DFT results

Calculations on tetragonal gadolinium sesquioxide (P-4m2) with PET-OMat-S (machine-learned potential) yield an incompressibility of 103 GPa. When Gd2O3 (Ia-3) is measured, the bulk modulus is 125 GPa (powder, equation of state). With PBE, we obtain for monoclinic CrVS₄ (P2/m) (+2% biaxial strain parallel to (001)) a N(E) within ~0.2 eV of E_F of 0.627 states/eV per atom, a spin polarisation in the vicinity of the Fermi level of -5.82 % and a highest spin moment of any atom of 2.541 μ_B.